{"formula": "ZrSSe", "case": "sheet", "xc": "PBEsol", "lattice constant a [Å]": 3.686, "lattice constant b [Å]": 6.389, "mean distance to the nearest neighbour [Å]": 2.589, "height between the outermost atoms [Å]": 3.025, "mean distance from Se to its 3 nearest neighbours [Å]": 2.684}
{"formula": "ScBiSb2Te6", "case": "free-standing 2D crystal", "xc": "PBEsol", "lattice constant a [Å]": 4.217, "lattice constant b [Å]": 7.366, "height between the outermost atoms [Å]": 7.322}
{"formula": "rock-salt PbSe", "xc": "PBEsol", "lattice constant a [Å]": 6.098, "observed": "a = 6.12 Å (rock-salt, 300 K)"}
{"formula": "PdTaNbS6", "sg": "Cm, #8", "xc": "PBE+D3(BJ)", "lattice constant a [Å]": 11.56, "lattice constant b [Å]": 3.240, "lattice constant c [Å]": 9.820}
{"formula": "In3Ga3As5Sb", "sg": "Pm, #6", "xc": "PBE", "lattice constant a [Å]": 7.426, "lattice constant b [Å]": 4.276, "lattice constant c [Å]": 10.46, "density [g/cm³]": 5.248, "mean distance to the nearest neighbour [Å]": 2.570, "β of the conventional cell [°]": 90.41}
{"formula": "Ti4Ge3Si5", "sg": "C2, #5", "case": "Sb-on-Si substitution (next to 3 Ge, 2 Si and 5 Ti), Sb doping level: 6.67%", "xc": "r²SCAN", "lattice constant a [Å]": 4.913, "lattice constant b [Å]": 8.441, "lattice constant c [Å]": 8.650, "mean distance from the doped site to its 10 nearest neighbours [Å]": 2.796, "change in volume per atom [%]": 1.962}
{"formula": "CaFeCoAs2", "sg": "I-4m2, #119", "xc": "PBE", "lattice constant a [Å]": 3.890, "lattice constant c [Å]": 11.17, "density [g/cm³]": 5.988, "mean distance to the nearest neighbour [Å]": 2.484, "shortest distance between two atoms [Å]": 2.319}
{"formula": "TaNbC", "sg": "P3m1, #156", "case": "B-on-C substitution, substituted fraction x = 1/9", "xc": "PBEsol", "lattice constant a [Å]": 3.106, "lattice constant c [Å]": 4.942, "mean distance from the doped site to its 6 nearest neighbours [Å]": 2.212, "change in volume per atom [%]": 0.513}
{"formula": "M'-YTaO4", "sg": "P2/c, #13", "xc": "PBEsol", "lattice constant a [Å]": 5.100, "lattice constant b [Å]": 5.412, "lattice constant c [Å]": 5.281, "density [g/cm³]": 7.660, "mean distance to the nearest neighbour [Å]": 1.977, "β of the conventional cell [°]": 96.72, "observed": "a = 5.295, b = 5.46, c = 5.108 Å (M' monoclinic, 300 K, P2/a setting, powder XRD, on the paper's own axes); YTaO4 (M' monoclinic, P2/c): density = 7.55 g/cm³ (lightly doped phosphor)"}
{"formula": "FePdSi2", "sg": "P2_1, #4", "xc": "PBE", "lattice constant a [Å]": 4.639, "lattice constant b [Å]": 4.643, "lattice constant c [Å]": 4.656, "density [g/cm³]": 7.239, "mean distance to the nearest neighbour [Å]": 2.368, "β of the conventional cell [°]": 92.13}
{"formula": "IrCuAl2", "sg": "P4/mmm, #123", "case": "Zn-on-Al substitution, Zn doping level: 25%", "xc": "r²SCAN", "lattice constant a [Å]": 2.978, "lattice constant c [Å]": 5.943, "mean distance from the doped site to its 8 nearest neighbours [Å]": 2.592, "change in volume per atom [%]": -0.028}
{"formula": "Ge2SSe", "case": "sheet", "xc": "PBEsol", "lattice constant a [Å]": 3.848, "lattice constant b [Å]": 4.038, "height between the outermost atoms [Å]": 2.483}
{"formula": "Pd3In", "sg": "Pm-3m, #221", "xc": "LDA", "lattice constant a [Å]": 3.938, "density [g/cm³]": 11.81, "mean distance to the nearest neighbour [Å]": 2.784, "shortest distance between two atoms [Å]": 2.784}
{"formula": "InGaAl2N4", "sg": "I-4", "case": "Ge substituting for Al (site 2 of 2), 1 in 8", "xc": "PBE", "lattice constant a [Å]": 4.631, "lattice constant c [Å]": 9.159, "mean distance from the doped site to its 4 nearest neighbours [Å]": 1.928, "change in volume per atom [%]": 1.422}
{"formula": "Hg2SeTe", "sg": "R3m, #160", "xc": "PBEsol", "lattice constant a [Å]": 4.478, "lattice constant c [Å]": 21.92, "density [g/cm³]": 7.952, "mean distance to the nearest neighbour [Å]": 2.700, "shortest distance between two atoms [Å]": 2.654}
{"formula": "Pd2In3", "sg": "P-3m1, #164", "xc": "PBE", "lattice constant a [Å]": 4.603, "lattice constant c [Å]": 5.620, "density [g/cm³]": 8.972, "mean distance to the nearest neighbour [Å]": 2.782, "shortest distance between two atoms [Å]": 2.781, "observed": "a = 4.535, c = 5.512 Å (D5_13)"}
{"formula": "Sn3SiGe4", "sg": "P3m1, #156", "case": "In-on-Si substitution, substituted fraction x = 1/4", "xc": "PBEsol", "lattice constant a [Å]": 4.233, "lattice constant c [Å]": 13.92, "mean distance from the doped site to its 4 nearest neighbours [Å]": 2.624, "change in volume per atom [%]": 1.460}
{"formula": "PtBiSb", "sg": "R3, #146", "case": "Pb-on-Sb substitution (site 2 of 2), substituted fraction x = 1/8", "xc": "PBEsol", "lattice constant a [Å]": 9.368, "lattice constant c [Å]": 11.38, "mean distance from the doped site to its 4 nearest neighbours [Å]": 2.801, "change in volume per atom [%]": 0.683}
{"formula": "Ge2SiC", "sg": "Cm", "xc": "PBEsol", "lattice constant a [Å]": 12.20, "lattice constant b [Å]": 3.485, "lattice constant c [Å]": 6.107, "β of the conventional cell [°]": 99.75}
{"formula": "Ga4SeS3", "sg": "Cm", "xc": "r2SCAN+D3(BJ)", "lattice constant a [Å]": 15.76, "lattice constant b [Å]": 3.631, "lattice constant c [Å]": 6.283, "density [g/cm³]": 4.231, "mean distance to the nearest neighbour [Å]": 2.346, "β of the conventional cell [°]": 97.57}
{"formula": "Cu", "sg": "Fm-3m, #225", "xc": "PBEsol", "lattice constant a [Å]": 3.558, "density [g/cm³]": 9.372, "mean distance to the nearest neighbour [Å]": 2.516, "shortest distance between two atoms [Å]": 2.516, "observed": "a = 3.608 Å (fcc, 293 K), density = 8.92 g/cm³ (fcc, 298 K)"}
{"formula": "WMoSe4", "sg": "P-6m2, #187", "xc": "rev-vdW-DF2", "lattice constant a [Å]": 3.303, "lattice constant c [Å]": 13.07}
{"formula": "LiMg2Sn", "sg": "Cm, #8", "xc": "LDA", "lattice constant a [Å]": 10.88, "lattice constant b [Å]": 3.329, "lattice constant c [Å]": 5.138, "density [g/cm³]": 3.509, "mean distance to the nearest neighbour [Å]": 2.964, "β of the conventional cell [°]": 117.6}
{"formula": "AlNO4", "sg": "P2_1, #4", "xc": "PBEsol", "lattice constant a [Å]": 4.441, "lattice constant b [Å]": 7.619, "lattice constant c [Å]": 4.505, "density [g/cm³]": 2.619, "mean distance to the nearest neighbour [Å]": 1.431, "β of the conventional cell [°]": 119.1}